Simulation summary

* HgO (mercury monoxide) in No. 87: r²SCAN mean atomic volume 20 Å^3/atom [measured: HgO (Imm2): volume = 16.13 Å³/atom (diffraction)]